Calculated properties

crystal  symmetry  case  method  remark  result  expt.
monoclinic Cd4SnSiO8  P2/m  keeping the Cu4SnSiO8 lattice  PBE  -  calculated smallest direct gap 1.299 eV  -
BiSbSeTe2  -  2D form, biaxially strained in plane by +4%  PET-MAD-S 1.6 (machine-learned potential)  -  energy relative to the unstrained cell 19.86 meV/atom; mean in-plane stress, positive in tension 2.329 N/m  -
perovskite-type Sc3InB  -  at 12 gigapascals  LAK  -  volume 18.8 Å³ per atom  Sc3InB (Pm-3m) at ambient pressure: volume = 18.96 Å³/atom (diffraction)
tetragonal MgScSe2I  I-4m2  at 1.5 gigapascals  LDA  without LO-TO splitting  highest zone-center phonon 325 cm⁻¹  -
B3 silver chloride  -  -  MACE-MPA-0 (machine-learned potential)  -  energy relative to the rocksalt structure -24.10 meV/atom  -
HfGe2NbO8  C222  +2.4% uniaxial strain along [010]  PBE  -  lattice constant a 5.469 Å; lattice constant b 10.45 Å; lattice constant c 5.468 Å; density 5.791 g/cm³; mean distance to the nearest neighbour 1.980 Å; shortest distance from O to its first shell of neighbours 1.956 Å  -
trigonal Te  P3121  +1% biaxial strain in the (0001) plane, other dimensions held  GW (G0W0 from PBEsol)  -  calculated band gap 0.49 eV  unstrained Te (hexagonal, P3121): band gap = 0.33 eV
CrB-type YSi  Cmcm  -  PET-MAD-S 1.6 (machine-learned potential)  -  volume 21.7 Å³ per atom  -
MoAsBr  R3m  -  PBE  -  calculated smallest direct gap 0.798 eV  -
rhombohedral CdMgC2S6  R-3  (0001) biaxial strain, ε = +1%  HSE06@PBE  -  calculated band gap 1.86 eV  -
rhombohedral Be3CdS2Te2  R3m  -  r²SCAN  -  calculated smallest direct gap 1.811 eV  -
hexagonal TiCo6Ge6  P6/mmm  (0001) biaxial strain, ε = -1.5%  LDA  -  calculated band gap 0.00 eV  -
tetragonal Ge2OS  P-4m2  -  LDA  -  volume 16.6 Å³ per atom  -
4H-zinc sulfide  -  (0001) biaxial strain, ε = -1.5%  PBE+D3(BJ)  -  volume 19.4 Å³ per atom  unstrained ZnS (4-layer polytype, P63mc): volume = 19.81 Å³/atom (diffraction)
CoNi2Si6  Immm  +1.5% uniaxial strain along [100]  MACE-MPA-0 (machine-learned potential)  -  energy relative to the unstrained cell 1.595 meV/atom; uniaxial stress, positive in tension 2.558 GPa  -
trigonal InGaSSe  P3m1  (0001) biaxial strain, ε = +1.5%  LDA  -  calculated smallest direct gap 0.211 eV  -